Computed values

formula  space group  theory  result  lab value
3R-TaS2  R3m  r2SCAN+rVV10, harmonic  lowest phonon frequency at cell-doubling wave vectors from r2SCAN (negative values denote imaginary modes) -89 cm⁻¹; highest Γ-point phonon frequency without LO-TO splitting (r2SCAN) 405 cm⁻¹; lowest optical phonon frequency ω_opt(Γ) in r2SCAN (< 0 if imaginary) 231 cm⁻¹; highest frequency in the r²SCAN phonon dispersion 405 cm⁻¹; ω of the most imaginary phonon mode (vdW-corrected r2SCAN, negative, 0 if absent) -89 cm⁻¹  TaS2 (2H, P63/mmc): highest zone-centre phonon = 400 cm⁻¹ (Raman spectroscopy)
Tl2Ag2GeTe4  Fmm2, orthorhombic  r2SCAN+rVV10, harmonic  lowest phonon frequency at cell-doubling wave vectors from r2SCAN (negative values denote imaginary modes) 4 cm⁻¹; highest Γ-point phonon frequency without LO-TO splitting (r2SCAN) 220 cm⁻¹; lowest optical phonon frequency ω_opt(Γ) in r2SCAN (< 0 if imaginary) 15 cm⁻¹; average phonon frequency (r2SCAN) 85 cm⁻¹; zero-point energy (ZPE) calculated with r2SCAN 15.7 meV/atom; ratio of the frequencies just above and just below the lowest phonon gap in r2SCAN (1 for a gapless spectrum) 1.3  -
Ba3Zn2Ga4  P-6m2, hexagonal  r2SCAN+rVV10, harmonic  lowest phonon frequency at cell-doubling wave vectors from r2SCAN (negative values denote imaginary modes) 8 cm⁻¹; highest Γ-point phonon frequency without LO-TO splitting (r2SCAN) 208 cm⁻¹; lowest optical phonon frequency ω_opt(Γ) in r2SCAN (< 0 if imaginary) 17 cm⁻¹; average phonon frequency (r2SCAN) 106 cm⁻¹; zero-point energy (ZPE) calculated with r2SCAN 19.6 meV/atom; ratio of the frequencies just above and just below the lowest phonon gap in r2SCAN (1 for a gapless spectrum) 1  -
In5As3Se3  Pmm2, orthorhombic  r2SCAN+rVV10, harmonic  lowest phonon frequency at cell-doubling wave vectors from r2SCAN (negative values denote imaginary modes) 10 cm⁻¹; highest Γ-point phonon frequency without LO-TO splitting (r2SCAN) 242 cm⁻¹; lowest optical phonon frequency ω_opt(Γ) in r2SCAN (< 0 if imaginary) 30 cm⁻¹; average phonon frequency (r2SCAN) 140 cm⁻¹; zero-point energy (ZPE) calculated with r2SCAN 26.1 meV/atom; ω_upper/ω_lower of the lowest phonon gap (r2SCAN+vdW, 1 for no gap) 1  -
RuTeSe  P213, cubic  r2SCAN+rVV10, harmonic  lowest phonon frequency at cell-doubling wave vectors from r2SCAN (negative values denote imaginary modes) 76 cm⁻¹; highest Γ-point phonon frequency without LO-TO splitting (r2SCAN) 258 cm⁻¹; lowest optical phonon frequency ω_opt(Γ) in r2SCAN (< 0 if imaginary) 117 cm⁻¹; average phonon frequency (r2SCAN) 186 cm⁻¹; zero-point energy (ZPE) calculated with r2SCAN 34.7 meV/atom; ratio of the frequencies just above and just below the lowest phonon gap in r2SCAN (1 for a gapless spectrum) 1  -
defect chalcopyrite ZnGa2Te4  -  r2SCAN+rVV10, harmonic  lowest phonon frequency at cell-doubling wave vectors from r2SCAN (negative values denote imaginary modes) 34 cm⁻¹; highest Γ-point phonon frequency without LO-TO splitting (r2SCAN) 217 cm⁻¹; lowest optical phonon frequency ω_opt(Γ) in r2SCAN (< 0 if imaginary) 61 cm⁻¹; average phonon frequency (r2SCAN) 129 cm⁻¹; zero-point energy (ZPE) calculated with r2SCAN 23.9 meV/atom; ratio of the frequencies just above and just below the lowest phonon gap in r2SCAN (1 for a gapless spectrum) 1.13  -
MgZnS2  Pmn21, orthorhombic  r2SCAN+rVV10, harmonic  lowest phonon frequency at cell-doubling wave vectors from r2SCAN (negative values denote imaginary modes) 40 cm⁻¹; highest Γ-point phonon frequency without LO-TO splitting (r2SCAN) 370 cm⁻¹; lowest optical phonon frequency ω_opt(Γ) in r2SCAN (< 0 if imaginary) 80 cm⁻¹; average phonon frequency (r2SCAN) 233 cm⁻¹; zero-point energy (ZPE) calculated with r2SCAN 43.4 meV/atom; ratio of the frequencies just above and just below the lowest phonon gap in r2SCAN (1 for a gapless spectrum) 1.04  -
laitakarite (Bi4Se3)  R-3m, rhombohedral  r2SCAN+rVV10, harmonic  lowest phonon frequency at cell-doubling wave vectors from r2SCAN (negative values denote imaginary modes) 15 cm⁻¹; highest Γ-point phonon frequency without LO-TO splitting (r2SCAN) 167 cm⁻¹; lowest optical phonon frequency ω_opt(Γ) in r2SCAN (< 0 if imaginary) 24 cm⁻¹; average phonon frequency (r2SCAN) 91 cm⁻¹; zero-point energy (ZPE) calculated with r2SCAN 16.9 meV/atom; ratio of the frequencies just above and just below the lowest phonon gap in r2SCAN (1 for a gapless spectrum) 1  -
chalcopyrite CuGaTe2  -  r2SCAN+rVV10, harmonic  lowest phonon frequency at cell-doubling wave vectors from r2SCAN (negative values denote imaginary modes) 43 cm⁻¹; highest Γ-point phonon frequency without LO-TO splitting (r2SCAN) 210 cm⁻¹; lowest optical phonon frequency ω_opt(Γ) in r2SCAN (< 0 if imaginary) 58 cm⁻¹; average phonon frequency (r2SCAN) 134 cm⁻¹; zero-point energy (ZPE) calculated with r2SCAN 24.9 meV/atom; ratio of the frequencies just above and just below the lowest phonon gap in r2SCAN (1 for a gapless spectrum) 1.08  -
SrPtAs  P63/mmc, hexagonal  r2SCAN+rVV10, harmonic  lowest phonon frequency at cell-doubling wave vectors from r2SCAN (negative values denote imaginary modes) 35 cm⁻¹; highest Γ-point phonon frequency without LO-TO splitting (r2SCAN) 214 cm⁻¹; lowest optical phonon frequency ω_opt(Γ) in r2SCAN (< 0 if imaginary) 54 cm⁻¹; average phonon frequency (r2SCAN) 117 cm⁻¹; zero-point energy (ZPE) calculated with r2SCAN 21.7 meV/atom; ω_upper/ω_lower of the lowest phonon gap (r2SCAN+vdW, 1 for no gap) 1.44  -
Ag2HgGeS4  Pc, monoclinic  r2SCAN+rVV10, harmonic  lowest phonon frequency at cell-doubling wave vectors from r2SCAN (negative values denote imaginary modes) 16 cm⁻¹; highest Γ-point phonon frequency without LO-TO splitting (r2SCAN) 386 cm⁻¹; lowest optical phonon frequency ω_opt(Γ) in r2SCAN (< 0 if imaginary) 20 cm⁻¹; average phonon frequency (r2SCAN) 176 cm⁻¹; zero-point energy (ZPE) calculated with r2SCAN 32.7 meV/atom; ratio of the frequencies just above and just below the lowest phonon gap in r2SCAN (1 for a gapless spectrum) 1.2  -
CaZnS2  Pmn21, orthorhombic  r2SCAN+rVV10, harmonic  lowest phonon frequency at cell-doubling wave vectors from r2SCAN (negative values denote imaginary modes) 45 cm⁻¹; highest Γ-point phonon frequency without LO-TO splitting (r2SCAN) 367 cm⁻¹; lowest optical phonon frequency ω_opt(Γ) in r2SCAN (< 0 if imaginary) 76 cm⁻¹; average phonon frequency (r2SCAN) 198 cm⁻¹; zero-point energy (ZPE) calculated with r2SCAN 36.8 meV/atom; ratio of the frequencies just above and just below the lowest phonon gap in r2SCAN (1 for a gapless spectrum) 1  -
Er3GaTe2  Immm, orthorhombic  r2SCAN+rVV10, harmonic  lowest phonon frequency at cell-doubling wave vectors from r2SCAN (negative values denote imaginary modes) 40 cm⁻¹; highest Γ-point phonon frequency without LO-TO splitting (r2SCAN) 190 cm⁻¹; lowest optical phonon frequency ω_opt(Γ) in r2SCAN (< 0 if imaginary) 61 cm⁻¹; average phonon frequency (r2SCAN) 113 cm⁻¹; zero-point energy (ZPE) calculated with r2SCAN 20.9 meV/atom; ratio of the frequencies just above and just below the lowest phonon gap in r2SCAN (1 for a gapless spectrum) 1  -
cubic ZnS  -  r2SCAN+rVV10, harmonic  lowest phonon frequency at cell-doubling wave vectors from r2SCAN (negative values denote imaginary modes) 70 cm⁻¹; highest Γ-point phonon frequency without LO-TO splitting (r2SCAN) 279 cm⁻¹; lowest optical phonon frequency ω_opt(Γ) in r2SCAN (< 0 if imaginary) 279 cm⁻¹; average phonon frequency (r2SCAN) 217 cm⁻¹; zero-point energy (ZPE) calculated with r2SCAN 40.4 meV/atom; ratio of the frequencies just above and just below the lowest phonon gap in r2SCAN (1 for a gapless spectrum) 1.3  highest zone-centre phonon = 278 cm⁻¹ (at 16 K, by Raman scattering)
CaCu5-type SrPt5  -  r2SCAN+rVV10, harmonic  lowest phonon frequency at cell-doubling wave vectors from r2SCAN (negative values denote imaginary modes) 30 cm⁻¹; highest Γ-point phonon frequency without LO-TO splitting (r2SCAN) 215 cm⁻¹; lowest optical phonon frequency ω_opt(Γ) in r2SCAN (< 0 if imaginary) 66 cm⁻¹; average phonon frequency (r2SCAN) 120 cm⁻¹; zero-point energy (ZPE) calculated with r2SCAN 22.3 meV/atom; ω_upper/ω_lower of the lowest phonon gap (r2SCAN+vdW, 1 for no gap) 1  -
La2SbI2  P-3m1, trigonal  r2SCAN+rVV10, harmonic  lowest phonon frequency at cell-doubling wave vectors from r2SCAN (negative values denote imaginary modes) 13 cm⁻¹; highest Γ-point phonon frequency without LO-TO splitting (r2SCAN) 162 cm⁻¹; lowest optical phonon frequency ω_opt(Γ) in r2SCAN (< 0 if imaginary) 55 cm⁻¹; average phonon frequency (r2SCAN) 93 cm⁻¹; zero-point energy (ZPE) calculated with r2SCAN 17.4 meV/atom; ratio of the frequencies just above and just below the lowest phonon gap in r2SCAN (1 for a gapless spectrum) 1  -
SbSiTe3  R-3, rhombohedral  r2SCAN+rVV10, harmonic  lowest phonon frequency at cell-doubling wave vectors from r2SCAN (negative values denote imaginary modes) 19 cm⁻¹; highest Γ-point phonon frequency without LO-TO splitting (r2SCAN) 497 cm⁻¹; lowest optical phonon frequency ω_opt(Γ) in r2SCAN (< 0 if imaginary) 40 cm⁻¹; average phonon frequency (r2SCAN) 139 cm⁻¹; zero-point energy (ZPE) calculated with r2SCAN 25.8 meV/atom; ratio of the frequencies just above and just below the lowest phonon gap in r2SCAN (1 for a gapless spectrum) 1.48  -
Pb2TeSe  R-3m  r2SCAN+rVV10, harmonic  lowest phonon frequency at cell-doubling wave vectors from r2SCAN (negative values denote imaginary modes) 29 cm⁻¹; highest Γ-point phonon frequency without LO-TO splitting (r2SCAN) 126 cm⁻¹; lowest optical phonon frequency ω_opt(Γ) in r2SCAN (< 0 if imaginary) 37 cm⁻¹; average phonon frequency (r2SCAN) 75 cm⁻¹; zero-point energy (ZPE) calculated with r2SCAN 13.9 meV/atom; ratio of the frequencies just above and just below the lowest phonon gap in r2SCAN (1 for a gapless spectrum) 1  -
KAg2NbSe4  Ama2, orthorhombic  r2SCAN+rVV10, harmonic  lowest phonon frequency at cell-doubling wave vectors from r2SCAN (negative values denote imaginary modes) -25 cm⁻¹; highest Γ-point phonon frequency without LO-TO splitting (r2SCAN) 316 cm⁻¹; lowest optical phonon frequency ω_opt(Γ) in r2SCAN (< 0 if imaginary) 14 cm⁻¹; highest frequency in the r²SCAN phonon dispersion 321 cm⁻¹; frequency of the most unstable phonon mode from r2SCAN (negative, or 0 if all modes are stable) -25 cm⁻¹  -
GaAlSbAs  R3m, rhombohedral  r2SCAN+rVV10, harmonic  lowest phonon frequency at cell-doubling wave vectors from r2SCAN (negative values denote imaginary modes) 45 cm⁻¹; highest Γ-point phonon frequency without LO-TO splitting (r2SCAN) 364 cm⁻¹; lowest optical phonon frequency ω_opt(Γ) in r2SCAN (< 0 if imaginary) 55 cm⁻¹; average phonon frequency (r2SCAN) 190 cm⁻¹; zero-point energy (ZPE) calculated with r2SCAN 35.3 meV/atom; ratio of the frequencies just above and just below the lowest phonon gap in r2SCAN (1 for a gapless spectrum) 1.37  -
Tb5GeTe4  I4/m  r2SCAN+rVV10, harmonic  lowest phonon frequency at cell-doubling wave vectors from r2SCAN (negative values denote imaginary modes) 35 cm⁻¹; highest Γ-point phonon frequency without LO-TO splitting (r2SCAN) 201 cm⁻¹; lowest optical phonon frequency ω_opt(Γ) in r2SCAN (< 0 if imaginary) 51 cm⁻¹; average phonon frequency (r2SCAN) 110 cm⁻¹; zero-point energy (ZPE) calculated with r2SCAN 20.4 meV/atom; ratio of the frequencies just above and just below the lowest phonon gap in r2SCAN (1 for a gapless spectrum) 1.13  -
La2Ni2Zn  Immm, orthorhombic  r2SCAN+rVV10, harmonic  lowest phonon frequency at cell-doubling wave vectors from r2SCAN (negative values denote imaginary modes) 41 cm⁻¹; highest Γ-point phonon frequency without LO-TO splitting (r2SCAN) 185 cm⁻¹; lowest optical phonon frequency ω_opt(Γ) in r2SCAN (< 0 if imaginary) 87 cm⁻¹; average phonon frequency (r2SCAN) 106 cm⁻¹; zero-point energy (ZPE) calculated with r2SCAN 19.8 meV/atom; ratio of the frequencies just above and just below the lowest phonon gap in r2SCAN (1 for a gapless spectrum) 1.14  -
Ba3V2O8  R-3m, rhombohedral  r2SCAN+rVV10, harmonic  lowest phonon frequency at cell-doubling wave vectors from r2SCAN (negative values denote imaginary modes) 32 cm⁻¹; highest Γ-point phonon frequency without LO-TO splitting (r2SCAN) 875 cm⁻¹; lowest optical phonon frequency ω_opt(Γ) in r2SCAN (< 0 if imaginary) 44 cm⁻¹; average phonon frequency (r2SCAN) 335 cm⁻¹; zero-point energy (ZPE) calculated with r2SCAN 62.3 meV/atom; ratio of the frequencies just above and just below the lowest phonon gap in r2SCAN (1 for a gapless spectrum) 1.34  -
AgGaTe2  I-42d  r2SCAN+rVV10, harmonic  lowest phonon frequency at cell-doubling wave vectors from r2SCAN (negative values denote imaginary modes) 26 cm⁻¹; highest Γ-point phonon frequency without LO-TO splitting (r2SCAN) 205 cm⁻¹; lowest optical phonon frequency ω_opt(Γ) in r2SCAN (< 0 if imaginary) 28 cm⁻¹; average phonon frequency (r2SCAN) 117 cm⁻¹; zero-point energy (ZPE) calculated with r2SCAN 21.7 meV/atom; ratio of the frequencies just above and just below the lowest phonon gap in r2SCAN (1 for a gapless spectrum) 1.31  -